Computed values

We ran HSE06 hybrid DFT on Ba2CaMgN8 [C2] and found that its shear sound speed (polycrystalline) is 1.629 km/s and its Debye temperature from elastic wave velocities is 215.1 K.

When RbTaO3 [Pm-3m] is calculated with r2SCAN+D3(BJ), the cell volume per atom is 13 Å³ per atom. Measurements on RbTaO3 (C2/m) find a volume of 16.53 Å³/atom (diffraction).

When Ag2SeO4 [Fddd] is calculated with DFT (PBEsol), the ρ is 5.858 g/cm³, the average distance from each atom to its closest neighbor is 1.846 Å, the unit cell dimension a is 5.719 Å, the b-axis lattice constant is 11.35 Å, the c-axis length is 12.53 Å and the average distance from the Se site to its 4 nearest neighbors is 1.672 Å. In the lab, it shows a = 6.053, b = 10.39, c = 13 Å (diffraction, on the paper's own axes).

We ran GW (G0W0 from HSE06) on Zn2CdHgS3Se [Pm] ((001) in-plane biaxial strain of -2.4%) and found that its computed minimum direct band gap is 1.833 eV.

We ran PET-OMat-S (machine-learned potential) on V3Pt5 [Amm2] and found that its cell volume per atom is 15 Å³ per atom.

When TiPt2S3Se3 [P3m1] (under biaxial strain of -4.5% in the (0001) plane, other dimensions fixed) is calculated with rev-vdW-DF2, the density of states within about 0.2 eV of the Fermi energy is 0.158 states/eV per atom.

When Rb2ZrCl6 [R-3] ((11-20) in-plane biaxial strain of +3.6%) is calculated with vdW-DF-cx (remark: doubtful), the cell volume per atom is 29 Å³ per atom. As measured, unstrained Rb2ZrCl6 (Fm-3m) has a volume of 29.29 Å³/atom (diffraction).

When GdCuMnGe2 [I-4m2] (-3.6% biaxial strain in the (100) plane) is calculated with DFT (PBEsol), the c-axis length is 10.10 Å, the ρ is 8.679 g/cm³, the average distance from each atom to its closest neighbor is 2.510 Å, the smallest first-neighbour distance of copper is 2.366 Å, the largest Cu–ligand distance in the first coordination shell is 2.411 Å and the (100) out-of-plane strain is 3.021 %.

When ZnSe [R3m] ((0001) in-plane biaxial strain of -2%) is calculated with PET-OMat-S (machine-learned potential) (remark: without LO-TO splitting), the ω_max(Γ) is 232 cm-1. In the lab, unstrained ZnSe (zinc blende, F-43m) shows a highest zone-centre phonon of 205 cm⁻¹ (powder, 300 K, Raman scattering).

When CaCoS2O8 [C2/m] is calculated with PET-OMat-S (machine-learned potential), the isotropic shear modulus μ (Hill approximation) is 33.55 GPa, the VRH Young's modulus is 84.63 GPa, the Poisson's ratio νH in the Hill approximation is 0.261, the longitudinal wave speed cL in a polycrystal is 5.767 km/s, the shear sound speed (polycrystalline) is 3.279 km/s and the Debye temperature from elastic wave velocities is 462.6 K.

We ran DFT-LDA on Li4OI2 [I4/mmm] and found that its cell volume per atom is 17 Å³ per atom.

When Li2InO2F [P-3m1] is calculated with PET-OMAD-S (machine-learned potential), the bulk modulus is 82 GPa.

When Sm6IrO12 [R-3] is calculated with r2SCAN meta-GGA (remark: doubtful: the cell isn't fully relaxed), the direction-averaged hole mass mh (harmonic mean) is 3.424 m_0 and the largest local spin magnetic moment μ_spin is 4.876 μ_B.

When Rh2Cu3Al3 [P-62m] is calculated with DFT (PBEsol), the lowest ω_opt(Γ) (< 0 if imaginary) is 71.13 cm-1, the ρph(300 K) in the ab plane is 11.43 uOhm cm, the c-axis resistivity due to electron-phonon scattering at 300 K is 14.91 uOhm cm, the total EPC strength λ is 0.288 and the conduction-electron mean free path at 300 K is 10.87 nm.

We ran DFT (PBEsol) on W2CSi [Imm2] and found that its resistivity ρ at 300 K is 30 uOhm cm.

We ran r2SCAN meta-GGA on Ba2CoIr3Cu2 [Pm] and found that its avg. distance from Ir to its 6 NNs is 2.525 Å and its avg. distance from Co to its 6 NNs is 2.483 Å.

When BeZn3S4 [P-43m] is calculated with DFT-LDA, the cell volume per atom is 17 Å³ per atom.

We ran MACE-MPA-0 (machine-learned potential) on CaMg2P2O8 [P-3] and found that its enthalpy of formation is -2.9 eV per atom.

We ran DFT-LDA on SnCl2 [C2/m] (remark: without LO-TO splitting) and found that its ω_max(Γ) is 237 cm-1.

When CaAuSi3 [I4mm] is calculated with DFT (PBEsol), the cell volume per atom is 18 Å³ per atom.

When Co5Ti [Amm2] is calculated with EAM (force field), the maximum zone-centre phonon frequency ω_max of the modelled cell is 345.7 cm-1.

When LaYV2O8 [I-4] is calculated with r2SCAN0, the computed VBM–CBM gap is 5.7 eV.

We ran r2SCAN meta-GGA on ZrHfGe2O8 [Immm] (under an applied pressure of 5 GPa) and found that its cell volume per atom is 11 Å³ per atom.

When FeSi-type RuSi (+1% uniaxial deformation along [110]) is calculated with TPSSh, the computed VBM–CBM gap is 0.7 eV. Experimentally, unstrained RuSi (P213) has a band gap of 0.31 eV (activated resistivity).